* Nb4Rh4Bi3Sb (No. 215): MACE-MPA-0 (machine-learned potential) V/N 21 A^3/atom
* RuPdP (F-43m): PBEsol+DMFT largest long-lived d-shell local moment in the paramagnetic state 0.055 μB, max. instantaneous d moment 1.477 μB, quasiparticle mass enhancement factor m*/m_b 1.134
* LaRuSi (P4/nmm): DFT-r2SCAN enthalpy of formation -0.9 eV/atom
* AlBN2 (No. 115), at p = 7.5 GPa: LDA (VWN) computed lowest direct band-gap energy E_dir 3.047 eV
* cubic gallium arsenide: DFT-PBEsol V/N 23 A^3/atom [expt.: volume 22.59 Å³/atom (diffraction)]
* MnNiPdO6 (No. 149): MS2 (remark: doubtful: it includes the strain energy of another functional's geometry) enthalpy of formation -1.2 eV/atom
* Ir2RhAl3 (No. 65), under biaxial strain of +2% in the (001) plane, other dimensions fixed: TPSS computed E_gap 0.0 eV
* Pt2Co4AlGa5 (No. 139): DFT-HSE06 density of states N(E) averaged over approximately E_F ± 0.4 eV 0.206 states/eV per atom
* CaZnCl4 (No. 88): PET-MAD-S 1.6 (machine-learned potential) modulus of rigidity (Hill average) 16.22 GPa, isotropic Young's modulus in the Voigt–Reuss–Hill (VRH) scheme 43.21 GPa, single-crystal elastic constant C11 76.47 GPa, single-crystal elastic constant C12 34.20 GPa, single-crystal elastic constant C13 28.26 GPa, single-crystal elastic constant C33 56.36 GPa
* Y2AlSi2 (No. 12): AM05 density of states N(E) averaged over approximately E_F ± 0.4 eV 0.465 states/eV per atom
* MgZn2Al3 (No. 65): DFT-HSE06 lowest Γ-point phonon frequency excluding acoustic modes (imaginary reported as negative) 93.74 cm-1
* MgInZn2 (No. 65): DFT-r2SCAN V/N 19 A^3/atom
* Hf3TiP4 (P3m1), at 5 GPa: MACE-MPA-0 (machine-learned potential) (remark: without LO-TO splitting) ω_max(Γ) 369 cm-1
* Au3TaTe4 (No. 215): DFT-r2SCAN direction-averaged hole mass m_h (harmonic mean) 0.308 mₑ
* Cu2O (Pn-3m), +3% biaxial strain in the (111) plane, other dimensions held: DFT-r2SCAN computed E_gap 0.6 eV [expt.: unstrained Cu2O (cuprite, Pn-3m): band gap 2.1 eV]
* BaCdGa3 (I-4m2): vdW-DF2 enthalpy of formation -0.4 eV/atom
* EuPtSn2Si (No. 107): PET-OMat-S (machine-learned potential) single-crystal elastic constant C44 30.25 GPa, VRH Poisson's ratio 0.345, polycrystalline longitudinal elastic wave velocity v_l 3.578 km/s, aggregate shear-wave velocity V_S 1.740 km/s, Debye temperature (elastic) 203.8 K
* ScCo2Al (No. 225): DFT-PBEsol lowest Γ-point phonon frequency excluding acoustic modes (imaginary reported as negative) 224.8 cm-1
* Sr3Al2O6 (I4/mmm): DFT-r2SCAN V/N 13 A^3/atom
* Ni2SnSb (No. 166): DFT-HSE06 (remark: doubtful: it relaxed to a cell whose proportions differ from the given one's by over 8%) computed E_gap 0.0 eV
* CsSnGaF6 (P1), -2.4% uniaxial strain along [001]: DFT-PBEsol ΔE vs. the undeformed cell 0.465 meV atom⁻¹, longitudinal stress in uniaxial tension (+) or compression (−) -0.331 GPa
* Hf3TiIn (No. 44): DFT-r2SCAN unit cell dimension a 3.257 Å, cell length b 4.117 Å, lattice parameter c 15.76 Å, calculated density 10.98 g/cm3, average nearest-neighbor distance 3.000 Å, minimum first-shell coordination distance d_min of In 3.077 Å
* Nb2Ni3Pt (No. 5): DFT-PBEsol average distance from Pt to its 12 nearest neighbors 2.674 Å, average distance from Ni to its 12 nearest neighbors 2.665 Å
* RbTaF6 (Fm-3m), +1% uniaxial strain along [001]: HSE06+BSE binding energy of the first direct exciton 4.932 eV, E_X (lowest bright state) 5.147 eV, real part of the complex refractive index at 589 nm with excitonic effects 1.389
* B20 manganese monosilicide (No. 198), (001)-plane biaxial strain: +1.5%: DFT-PBEsol (remark: without LO-TO splitting) ω_max(Γ) 468 cm-1 [expt.: unstrained MnSi (P213): highest zone-centre phonon 452 cm⁻¹ (single crystal, 17 K, Raman scattering)]
* AgTlTe (No. 62), (001)-plane biaxial strain: +0.8%: DFT-r2SCAN ΔE vs. the undeformed cell 0.330 meV atom⁻¹, average in-plane stress (σ_xx + σ_yy)/2 (tensile > 0) 0.226 GPa
* BaCaCuGe (No. 160): PET-OMat-S (machine-learned potential) lowest Γ-point phonon frequency excluding acoustic modes (imaginary reported as negative) 60.75 cm-1
* AgBi2AsS2 (No. 119), at p = 1 GPa: DFT-r2SCAN V/N 27 A^3/atom
* Sr2ScO4 (No. 139): LAK V/N 15 A^3/atom
* TaTiNb4Si4 (No. 83): PET-OMat-S (machine-learned potential) enthalpy of formation -0.7 eV/atom
* MoP (P-6m2), +1.6% uniaxial strain along [1-100]: r2SCAN+SOC density of states N(E) averaged over approximately E_F ± 0.2 eV 0.393 states/eV per atom, ⟨v_F⟩ 6.125 10⁵ m/s, ΔE vs. the undeformed cell 3.309 meV atom⁻¹, longitudinal stress in uniaxial tension (+) or compression (−) 4.668 GPa
* Zr2NiZn (No. 123): DFT-r2SCAN computed E_gap 0.0 eV